{"formula": "KSi2P3", "sg": "C2/c", "case": "on the r2SCAN structure", "xc": "GLLB-SC", "calculated least direct gap [eV]": 2.05}
{"formula": "alpha-Al2O3", "sg": "R-3c", "case": "on the r2SCAN structure", "xc": "HSE06 with spin-orbit coupling", "calculated least direct gap [eV]": 8.10, "experiment": "band gap = 9.0 eV"}
{"formula": "defect chalcopyrite Ga2HgS4", "sg": "I-4", "case": "at the r2SCAN geometry", "xc": "LC-ωPBE", "calculated least direct gap [eV]": 7.51, "experiment": "smallest direct gap = 2.84 eV"}
{"formula": "Ca3Ga3TaSi2O14", "sg": "P321", "xc": "LAK", "calculated least direct gap [eV]": 4.95}
{"formula": "α-Mg3Sb2", "case": "geometry optimized at the r²SCAN+rVV10 level", "xc": "G0W0@r²SCAN", "calculated least direct gap [eV]": 2.10}
{"formula": "orthorhombic CaCl2", "sg": "Pnnm", "xc": "r²SCAN+D4", "calculated least direct gap [eV]": 6.07, "experiment": "band gap = 10.5 eV (single crystal, XPS and quantum yield)"}
{"formula": "CdMoTeO6", "sg": "P-421m", "xc": "DFT-PBEsol", "calculated least direct gap [eV]": 3.18, "experiment": "band gap = 3.59 eV (tetragonal)"}
{"formula": "weissbergite (TlSbS2)", "sg": "P-1", "xc": "DFT-HSE06", "calculated least direct gap [eV]": 2.24, "experiment": "smallest direct gap = 1.69 eV (300 K, reflectivity)"}
{"formula": "2H-ZnS", "case": "at the r2SCAN geometry", "xc": "DFT-HSE06", "calculated least direct gap [eV]": 3.44, "experiment": "band gap = 3.91 eV (2H, 2 K, gap at Gamma)"}
{"formula": "Cs2PdSe8", "sg": "I41/acd", "case": "on the r2SCAN+rVV10 structure", "xc": "PBE0", "calculated least direct gap [eV]": 2.74}
{"formula": "wurtzite InN", "sg": "P6_3mc", "xc": "HSEsol", "calculated least direct gap [eV]": 0.74, "experiment": "band gap = 0.7 eV (photoluminescence)"}
{"formula": "BiRbGeS4", "sg": "P2_1/c", "xc": "r²SCAN0", "calculated least direct gap [eV]": 3.89}
{"formula": "SnNb2O6", "sg": "C2/c", "case": "on the r2SCAN structure", "xc": "PBE0", "calculated least direct gap [eV]": 3.34}
{"formula": "Tl3PS4", "sg": "Pnma", "case": "geometry optimized at the r²SCAN+rVV10 level", "xc": "G0W0@r²SCAN, plus r²SCAN's shift by spin-orbit coupling", "calculated least direct gap [eV]": 2.95, "experiment": "band gap = 2.2 eV (from P K emission and absorption edges, error 0.3 eV, X-ray emission and absorption)"}
{"formula": "AuRbI3", "sg": "C2/m", "case": "geometry optimized at the r²SCAN+rVV10 level", "xc": "PBE0", "calculated least direct gap [eV]": 1.48}
{"formula": "AuRbCl4", "sg": "C2/c", "xc": "MS2", "calculated least direct gap [eV]": 2.43}